Simulation summary

According to DFT-HSE06, ordered Hf0.5Ti0.5O2 (No. 14) has a theoretical smallest direct gap of 3.753 eV.
At the DFT-r2SCAN level, HfZr2O6 (No. 164) (remark: doubtful: it includes the strain energy of another functional's geometry) shows a formation energy of -3.78 eV per atom.
According to SCAN, AlHf2TaO8 (No. 82) has a me* of 1.33 m0.
According to rev-vdW-DF2, Ga2SeTe2 (No. 166) (in the unit cell of Sb2SeTe2) has a mean nearest-neighbor separation of 2.828 angstrom and a mean bond length between the Ga site and its 6 nearest neighbours of 2.891 angstrom.
At the PET-OMat-S (machine-learned potential) level, Mn2NiLiSb2 (No. 160) shows a single-crystal elastic constant C44 of 28.20 GPa, a Poisson's ratio (Voigt–Reuss–Hill average) of 0.310, a longitudinal wave velocity of the polycrystalline aggregate of 4.133 km s⁻¹, a transverse elastic wave velocity in the polycrystal of 2.168 km s⁻¹ and a Debye temperature (elastic) of 274.8 K.
According to SevenNet-l3i5 (machine-learned potential), HgGa2S4 (No. 1) has a Voigt–Reuss–Hill shear modulus of 19.21 GPa, an E_Hill of 49.24 GPa, a highest Γ-point phonon frequency of the simulation cell of 364.2 1/cm and an energy relative to the I-4 ordering of 36.83 meV atom⁻¹.
At the DFT-PBEsol level, YAlTaNbO8 (No. 3) (+2% [010] uniaxial strain, lateral dimensions fixed) shows a me* of 4.63 m0.
At the AM05 level, GeSb2Se4 (No. 119) shows a formation energy of -0.18 eV per atom.
At the DFT (LDA) level, YNbFe4 (No. 216) shows a density of states within about 0.2 eV of the Fermi energy of 1.200 states/eV per atom, a spin polarization near the Fermi level of -19.52 % and a maximum atom-resolved spin moment of 1.546 μB.
At the rev-vdW-DF2 level, wurtzite AlN (No. 186) shows an atomic volume of 10.5 Å³ per atom. Measurements on AlN (P63mc) find a volume of 10.43 Å³/atom (diffraction).
At the PET-OMAD-S (machine-learned potential) level, Sc5Nb (No. 25) shows a Voigt–Reuss–Hill shear modulus of 32.05 GPa and an E_Hill of 82.38 GPa.
According to MACE-MPA-0 (machine-learned potential), CSiO4 (P21) (remark: without LO-TO splitting) has a highest optical phonon frequency at Γ of 1208 1/cm.
At the DFT (LDA) level, GaAlAsSb (No. 156) ((0001) in-plane biaxial strain of +1%) (remark: doubtful: the gap is so narrow that the bands may be inverted) shows a me* of 0.14 m0.
According to DFT-PBEsol, RhCu5Al2 (R-3m) has a density of states within about 0.2 eV of the Fermi energy of 0.310 states/eV per atom.
According to DFT-PBEsol, Ti2SiGe (Pmmm) (-3% uniaxial strain along [001]) has an atomic volume of 14.7 Å³ per atom.
According to DFT-PBEsol, a nanosheet of ordered W0.5Mo0.5O3 (uniaxial strain of -1% in the sheet plane, transverse to the shortest primitive vector) has a directionally averaged hole effective mass (harmonic mean) of 1.205 m0.